First-principles data

- Li2SnGeSe3S [Cm]: mBJ average electron effective mass 0.52 m₀
- In2Te [Cmcm]: MS0 density of states within about 0.2 eV of the Fermi energy 0.394 states/eV per atom
- Y4SbS3 [I4/mmm]: BEEF-vdW volume 23.7 A^3/atom
- ZrAuGa [P63mc]: DFT (PBEsol) density of states within about 0.2 eV of the Fermi energy 0.318 states/eV per atom, G_VRH 68.89 GPa, modulus of elasticity (Hill average) 177.0 GPa, elastic constant C11 247.8 GPa, elastic constant C12 122.5 GPa, elastic constant C13 82.66 GPa
- LiZrNO [Pmmn], lattice fixed to that of LiTiNO: HSE06 hybrid DFT (remark: doubtful: a control may not isolate what it is meant to, or may not be quite as described) calculated smallest valence-to-conduction band gap at the same k-point 1.857 eV
- Ta2Mo3IrAl2 [P4mm]: MACE-MPA-0 (machine-learned potential) G_VRH 59.42 GPa, modulus of elasticity (Hill average) 162.0 GPa, elastic constant C11 259.9 GPa, elastic constant C12 166.7 GPa, elastic constant C13 157.1 GPa, elastic constant C33 300.3 GPa
- LaRhZnGe2 [I-4m2]: DFT (PBEsol) lowest zone-centre optic mode frequency (negative when imaginary) 58.90 cm-1, phonon-limited basal-plane resistivity at 300 K 63.09 uOhm cm, phonon-limited electrical resistivity ρ_c at 300 K 42.28 uOhm cm, e-ph coupling constant 0.584, electron mean free path at 300 K 3.711 nm
- Sc3CPb [Pm-3m]: r2SCAN+rVV10 density of states within about 0.2 eV of the Fermi energy 0.484 states/eV per atom
- MgSnTe2 [P3m1]: BEEF-vdW elastic constant C13 18.37 GPa, elastic constant C33 41.90 GPa, elastic constant C44 11.35 GPa, Poisson's ratio from the Hill-averaged bulk and shear moduli 0.306, longitudinal acoustic velocity (polycrystalline average) 3.136 km/s, aggregate shear-wave velocity V_S 1.657 km/s
- InGaTe2 [P4/mmm], at a pressure of 6 GPa: DFT (PBEsol) volume 24.6 A^3/atom
- VRuAs [F-43m]: r2SCAN meta-GGA (remark: without LO-TO splitting) highest optical phonon frequency at Γ 260 cm-1
- tungsten oxytetrachloride (WOCl4) [P-1]: r2SCAN+D3(BJ)-ATM calculated bandgap energy 2.16 eV
- Ni3Ag [Pm-3m], lattice fixed to that of Ni3In: HSE06 hybrid DFT (remark: without LO-TO splitting) highest optical phonon frequency at Γ 244 cm-1
- body-centered cubic sodium, biaxial ε_∥ = -2.25%, (111) plane: HSE06 hybrid DFT (remark: doubtful: differences from other cells or methods may come from unequal k-meshes, smearings or other settings) avg. in-plane stress (+ = tension) -0.462 GPa
- Sc3Te2Se [P-3m1], uniaxial strain ∥ [0001]: -4.5%: MACE-MPA-0 (machine-learned potential) lowest zone-centre optic mode frequency (negative when imaginary) 85.62 cm-1
- low-pressure magnesium boron nitride: rev-vdW-DF2 volume 12.8 A^3/atom [lab value: volume = 12.46 Å³/atom (diffraction)]